Computed values

When trigonal Ge<sub>2</sub>SbInTe<sub>5</sub> (P3m1, #156) is calculated with r2SCAN+rVV10, the volume is 30 Å³ per atom. When monoclinic Hf<sub>2</sub>N<sub>2</sub>O (C2/c, #15) ((001)-plane biaxial strain: -3%) is calculated with r²SCAN, the volume is 12 Å³ per atom. We ran PBE on tetragonal VNbC<sub>2</sub> (P4/mmm, #123) and found that its volume is 10 Å³ per atom. We ran PET-OMAD-S (machine-learned potential) on tetragonal Cd<sub>2</sub>SSe (P-4m2, #115) and found that its volume is 26 Å³ per atom. We ran r²SCAN on wurtzite AlAs (P6<sub>3</sub>mc, #186) and found that its volume is 23 Å³ per atom. Measurements on AlAs (F-43m) find a volume of 22.67 Å³/atom (diffraction). When cubic Sn (I-43d, #220) is calculated with LDA, the volume is 26 Å³ per atom. Experiment gives Sn (I41/amd) a volume of 27.05 Å³/atom (diffraction). We ran PBEsol on monoclinic PdNiGeSi (Pm, #6) (pressurized to 6 GPa) and found that its volume is 13 Å³ per atom. When hexagonal Zn<sub>2</sub>InGaO<sub>5</sub> (P6<sub>3</sub>/mmc, #194) ((0001)-plane biaxial strain: +4.5%) is calculated with PBE, the volume is 13 Å³ per atom. When rhombohedral SrZrAs<sub>2</sub> (R-3m, #166) is calculated with PET-MAD-S 1.6 (machine-learned potential), the volume is 25 Å³ per atom. We ran PBE+U on tetragonal Gd<sub>2</sub>La<sub>2</sub>Ni<sub>3</sub>O<sub>10</sub> (I4/mmm, #139) and found that its volume is 12 Å³ per atom. We ran SevenNet-l3i5+D3(BJ) (machine-learned potential) on orthorhombic Cu<sub>2</sub>InAlO<sub>4</sub> (Imm2, #44) ((100)-plane biaxial strain: -3%) and found that its volume is 12 Å³ per atom. When trigonal TaNbN<sub>2</sub> (P3m1, #156) (pressurized to 5 GPa) is calculated with PBEsol, the volume is 13 Å³ per atom. We ran r2SCAN+D3(BJ) on MoReS4 (R3m) (at 1.5 GPa) and found that its volume is 17 Å³ per atom. We ran PBEsol+D3(BJ) on InP ((001)-plane biaxial strain: -0.5%) and found that its volume is 25 Å³ per atom. As measured, unstrained InP (F-43m) has a volume of 25.41 Å³/atom (diffraction). We ran PBEsol on orthorhombic Hf<sub>3</sub>ZrS<sub>8</sub> (Amm2, #38) and found that its volume is 20 Å³ per atom. We ran PBE+D3 on tetragonal Al<sub>2</sub>PSb (P-4m2, #115) (ε_[100] = +1.2%, uniaxial) and found that its volume is 25 Å³ per atom. We ran MACE-MPA-0 (machine-learned potential) on orthorhombic NiVO<sub>3</sub> (Cmcm, #63) and found that its volume is 14 Å³ per atom. We ran PET-OMat-S (machine-learned potential) on triclinic Si<sub>9</sub>Ge<sub>3</sub>N<sub>16</sub> (P1, #1) ((100)-plane biaxial strain: -1%) and found that its volume is 11 Å³ per atom. We ran PBE+D3(BJ) on beta-NaFeO2-type MgSiN<sub>2</sub> ((010)-plane biaxial strain: +1.2%) and found that its volume is 11 Å³ per atom. When LiAg2H6 (P321) (-1.5% biaxial strain in the (10-10) plane) is calculated with PBEsol, the volume is 9 Å³ per atom. When rhombohedral InGa<sub>2</sub>AlSe<sub>6</sub> (R3, #146) ((0001)-plane biaxial strain: +2.4%) is calculated with PET-MAD-S 1.6 (machine-learned potential), the volume is 23 Å³ per atom. We ran PBE on cubic Sr2CdWO6 (2 GPa) and found that its volume is 14 Å³ per atom. We ran MACE-MPA-0 (machine-learned potential) on cubic NbMnCoAl (F-43m, #216) ((001)-plane biaxial strain: -1.5%) and found that its volume is 13 Å³ per atom. When hexagonal TaNbC<sub>2</sub> (P-6, #174) is calculated with PET-OMat-S (machine-learned potential), the volume is 12 Å³ per atom.